First-principles data

compound, space group, system, theory, remark, result, experiment
AlCa2AsO6, "Fm-3m, No. 225", at 6 GPa, DFT (PBEsol), -, electron band mass 0.36 m0, -
ordered Zr0.5Ti0.5Se2, "P2/m, No. 10", "+2.4% (100) biaxial strain, out-of-plane dimension fixed", DFT (PBEsol), -, calculated band-gap energy 0.00 eV, -
ordered SrZr0.5Ti0.5O3, "I4/m, No. 87", -, BLYP, -, calculated band-gap energy 2.58 eV, -
ordered Sc0.5In0.5N, "P3m1, No. 156", -, DFT (PBE), -, mass density 5.097 g/cm^3; ⟨dNN⟩ 2.132 Å; unit cell dimension a 3.565 Å; c 5.558 Å; mean distance between the indium site and the 4 closest atoms 2.183 Å, -
Ga4P3As, Amm2, +1.5% uniaxial strain along [100], DFT-LDA, -, volume per atom 20.4 A^3/atom, -
CuCo, "Pmmn, No. 59", -, DFT (PBEsol), -, compression modulus 193 GPa, -
Cu4AgAs3S4, "Pm, No. 6", (001) in-plane biaxial strain of -0.75%, PET-MAD-S 1.6 (machine-learned potential), -, volume per atom 19.3 A^3/atom, -
Al4Ni3, "C2/m, No. 12", -, DFT (PBEsol), -, lowest ω_opt(Γ) (< 0 if imaginary) 124.5 1/cm, -
SiC (silicon carbide), "P-6m2, No. 187", -, LAK, doubtful: it includes the strain energy of another functional's geometry, heat of formation 1.27 eV/atom, "SiC (β, cubic, F-43m): formation enthalpy = -65.3 kJ/mol, or -0.338 eV/atom (298 K)"
CuSnO2, "P4mm, No. 99", -, PBE+D3(BJ), -, ⟨dNN⟩ 2.028 Å; unit cell dimension a 3.836 Å; mean distance between the copper site and the 4 closest atoms 1.950 Å, -
ordered PbI0.25Cl1.75, "Pm, No. 6", -, DFT-LDA, -, lowest ω_opt(Γ) (< 0 if imaginary) 23.94 1/cm; average high-frequency dielectric constant 6.114; long-wavelength index of refraction (isotropic average) 2.473, -
AlFe2Mo, "I4/mmm, No. 139", (001) in-plane biaxial strain of -1.5%, SevenNet-l3i5 (machine-learned potential), doubtful, strain energy 2.450 meV per atom; mean in-plane normal stress in the tension-positive convention -1.941 GPa, -
Zn2Li, "P6/mmm, No. 191", -, DFT (PBEsol), -, Debye characteristic temperature from elastic data 338.3 K, -
ordered Sc0.25Al0.75N, "Pmm2, No. 25", in the GaAl3N4 lattice, DFT (PBE), -, calculated band-gap energy 2.56 eV, -
CoNiGeSi, Pm, -, MACE-MPA-0 (machine-learned potential), -, heat of formation -0.40 eV/atom, -
ordered Sn0.5Ge0.5Te, "P4/mmm, No. 123", (001) in-plane biaxial strain of +3%, PET-OMat-S (machine-learned potential), -, strain energy 18.16 meV per atom; mean in-plane normal stress in the tension-positive convention 2.997 GPa, -
Co2NiTe4, "Fd-3m, No. 227", -, PET-OMat-S (machine-learned potential), -, compression modulus 86 GPa, -
LiAlNb2O6, Pmm2, at 4 GPa, r2SCAN meta-GGA, -, N(E) within ~0.2 eV of EF 0.323 states/eV per atom, -
CrYTeO6, "P-31c, No. 163", -, PBE+U, -, maximum site-projected spin moment 2.920 μB, -
ordered Zr0.25Ti0.75Si, "Pm, No. 6", (001) in-plane biaxial strain of +1%, r2SCAN meta-GGA, -, maximum first-shell Ti–neighbour separation r_max 2.843 Å; εzz (z normal to the (001) plane) -0.810 %, -
AlTlO2, "Fd-3m, No. 227", -, PET-MAD-S 1.6 (machine-learned potential), -, volume per atom 16.0 A^3/atom, AlTlO2 (R-3m): volume = 14.90 Å³/atom (diffraction)
TiO2 (titania), "Pnma, No. 62", -, GFN1-xTB (tight binding), doubtful: it relaxed to a cell whose proportions differ from the given one's by over 8%; without LO-TO splitting, highest Γ-point phonon frequency 818 1/cm, "TiO2 (rutile, P42/mnm): highest zone-centre phonon = 826 cm⁻¹ (single crystal, B2g mode)"
ordered Sn0.5Ge0.5, "P63/mmc, No. 194", -, DFT (PBEsol), doubtful: it includes the strain energy of another functional's geometry, heat of formation 0.16 eV/atom, -
ordered Cs0.5Na0.5PbI3, "P4/mmm, No. 123", -, DFT (PBEsol), -, heat of formation -0.99 eV/atom, -
In2Co4K, "I4/mcm, No. 140", -, DFT (PBE), -, maximum site-projected spin moment 1.400 μB, -
NiCr2S2O10, P-1, -, PBE+U, -, maximum site-projected spin moment 1.770 μB, -
ilmenite-type ZnSnO3, R-3, +1% biaxial strain in the (0001) plane, DFT (PBEsol), -, volume per atom 11.6 A^3/atom, -
TaNbBi2, Imm2, -, PW91, -, lowest ω_opt(Γ) (< 0 if imaginary) 77.52 1/cm, -
LaVO3 (lanthanum vanadite), "Pm-3m, No. 221", -, HSE06 hybrid DFT, doubtful, maximum site-projected spin moment 1.407 μB, "LaVO3 (phase not stated): ordered moment = 1.31 μB (for V, 4.2 K)"
SiO2 (silicon dioxide), "P212121, No. 19", (100) in-plane biaxial strain of +0.75%, DFT (PBE), -, unit cell dimension a 7.109 Å; lattice parameter b 7.241 Å; c 7.242 Å; mass density 2.141 g/cm^3; ⟨dNN⟩ 1.625 Å; smallest first-neighbour distance of oxygen 1.625 Å, "SiO2 (P212121): a = 7.09, b = 7.22, c = 7.3 Å (diffraction, on the paper's own axes); unstrained SiO2 (β-tridymite, P212121): density = 2.239 g/cm³ (428 K)"
WV4TaC6, "P-6, No. 174", "+1.6% (0001) biaxial strain, out-of-plane dimension fixed", PET-OMat-S (machine-learned potential), -, strain energy 10.47 meV per atom; mean in-plane normal stress in the tension-positive convention 10.30 GPa, -
AlSc2, "P63/mmc, No. 194", -, LDA (VWN), -, N(E) within ~0.2 eV of EF 1.373 states/eV per atom, -